Simulation summary

- NbWS2Se2, isolated sheet, biaxially strained in plane by +0.75%: LDA theoretical bandgap energy 0.00 eV
- GaAlSbBi (space group P3m1, no. 156), -0.75% biaxial strain parallel to (0001): r2SCAN+D3(BJ) theoretical bandgap energy 0.00 eV
- Hg5S3Se2 (space group Cm, no. 8): PBE theoretical bandgap energy 0.00 eV
- 2H-MoSSe (space group P63mc, no. 186): HSE06@PBE theoretical bandgap energy 1.25 eV; vs measured: MoSSe (P3m1): optical gap 1.68 eV (film, 1 layer, photoluminescence)